Simulation summary

* r-BN, under uniaxial strain of -1.5% in the [112̄0] direction: HSE06 calculated direct band gap 6.143 eV; vs measured: BN (hexagonal (h-BN), P63/mmc): smallest direct gap = 6.4 eV (film, 300 K, photocurrent spectroscopy)